First-principles data

When YSc2InN4 (P4/mmm) (+2% biaxial strain in the (001) plane) is calculated with DFT-HSE06, the calculated minimum direct band gap is 1.128 eV. We ran DFT-PBEsol on Bi2GeO5 (Cmc21) (+1% biaxial strain in the (001) plane) and found that its ε_s is 34.1. We ran LAK on ordered LiTa0.5Nb0.5Se3 (R3) and found that its hole effective mass (harmonic mean over directions) is 1.514 mₑ. We ran DFT-r2SCAN on ordered In2S2Te0.5Se0.5 (Imm2) and found that its calculated minimum direct band gap is 1.991 eV. We ran r2SCAN+rVV10 on W2SO5 (P4mm) (remark: doubtful: it relaxed to a cell whose proportions differ from the given one's by over 8%) and found that its mean atomic volume is 17.4 Å3/atom. We ran DFT-r2SCAN on TiRhPtAu (Pmmm) and found that its lowest ω_opt(Γ) (< 0 if imaginary) is 76.67 1/cm. When MgO (P3m1) is calculated with AM05, the mean atomic volume is 12.3 Å3/atom. Measurements on MgO (Fm-3m) find a volume of 9.34 Å³/atom (296 K, diffraction). When Ca2HfSe4 (I4/mmm) is calculated with DFT-r2SCAN, the enthalpy of formation is -1.69 eV/atom. We ran WC on TiGe (Pnma) and found that its calculated band gap is 0.00 eV. We ran HISS on TiNiCuSi2 (I-4m2) and found that its mean atomic volume is 12.8 Å3/atom. When Re3S3SeTe2 (Cm) is calculated with HSE06+D3(BJ), the net magnetic moment μ is 0.11 Bohr magnetons per atom. We ran DFT (LDA) on Mn5Fe3N2 (I4/mmm) (remark: doubtful: it includes the strain energy of another functional's geometry) and found that its enthalpy of formation is -0.10 eV/atom. We ran HSE06+BSE on Y2CN2O2 (P-3m1) (+4.5% shear strain between [11-20] and [1-100]) and found that its E_B of the lowest-lying direct exciton is 0.680 eV and its index of refraction n at a wavelength of 589 nm accounting for electron-hole attraction is 2.044. We ran DFT-r2SCAN on MgZnO2 (P4/mmm) (-1.5% uniaxial strain along [110]) and found that its strain energy is 1.461 meV/atom and its uniaxial normal stress (compression negative) is -3.318 GPa. When Lu3AlC (Pm-3m) (on the lattice of Sc3AlC) is calculated with SCAN+rVV10, the N(E) within ~0.2 eV of E_F is 0.185 states/eV per atom. When MgHgSe2 (P-4m2) is calculated with AFQMC, the atomisation energy per atom is 2.706 eV/atom. We ran r2SCAN+D3(BJ) on CsRb2NbSe3Te (Cm) and found that its ε_s is 7.2. We ran DFT (LDA) on Ge2NiF6 (P-3) and found that its enthalpy of formation is -2.01 eV/atom. We ran HSE12s on GeSSe (Cc) and found that its calculated band gap is 3.13 eV. When ordered In0.4Al0.6N (R3m) is calculated with evGW@r2SCAN, the calculated band gap is 2.35 eV. We ran SevenNet-0 (machine-learned potential) on Ta2CuPdAl2 (C2/m) and found that its isotropic shear modulus μ (Hill approximation) is 55.65 GPa, its VRH Young's modulus is 149.7 GPa, its ν_H is 0.345, its speed of sound (longitudinal, polycrystalline) is 4.717 km/s, its isotropic aggregate V_S is 2.296 km/s and its Debye temperature from elastic constants is 309.0 K. We ran optPBE-vdW on orthorhombic SiS2 (Ibam) (-1.5% uniaxial strain along [100]) and found that its lowest ω_opt(Γ) (< 0 if imaginary) is 81.53 1/cm. We ran DFT-r2SCAN on Mg3Cd3SeTe5 (P3m1) and found that its a-axis length is 4.550 Å, its lattice constant c is 22.29 Å, its mass per unit volume is 4.684 g/cc and its mean distance to the closest neighbouring atom is 2.769 Å. We ran DFT-r2SCAN on Pb2IrO3 (Immm) (remark: without LO-TO splitting) and found that its highest optical phonon frequency at Γ is 754 1/cm. We ran MACE-MPA-0 (machine-learned potential) on Sn7Ge4Si (P3m1) (+1.6% biaxial strain in the (0001) plane) and found that its mean atomic volume is 30.3 Å3/atom. When ZrNbWPd (Immm) (+1% uniaxial strain along [010]) is calculated with DFT-r2SCAN, the distance from Pd to its farthest first-shell neighbor is 3.397 Å and the average transverse strain is -0.326 %. We ran GFN1-xTB (tight binding) on ordered In0.75Ga0.25N (Pm) (remark: without LO-TO splitting) and found that its highest optical phonon frequency at Γ is 446 1/cm. When B3 MgS is calculated with DFT-PBEsol, the compression modulus is 58 GPa. Experiment gives MgS (Fm-3m) a bulk modulus of 78.9 GPa (powder, high-pressure equation of state). We ran HSE12 on YGaCO (R-3m) and found that its Debye temperature from elastic constants is 599.8 K. When SrIn5 (P6/mmm) is calculated with DFT-r2SCAN (remark: without LO-TO splitting), the highest optical phonon frequency at Γ is 126 1/cm. We ran HISS on LaCuO2 (P63/mmc) and found that its lowest ω_opt(Γ) (< 0 if imaginary) is 33.39 1/cm. When Ta2NbGe6 (C222) is calculated with SevenNet-l3i5 (machine-learned potential), the isotropic shear modulus μ (Hill approximation) is 73.72 GPa, the VRH Young's modulus is 188.9 GPa, the ν_H is 0.281, the speed of sound (longitudinal, polycrystalline) is 4.927 km/s, the isotropic aggregate V_S is 2.718 km/s and the Debye temperature from elastic constants is 354.4 K.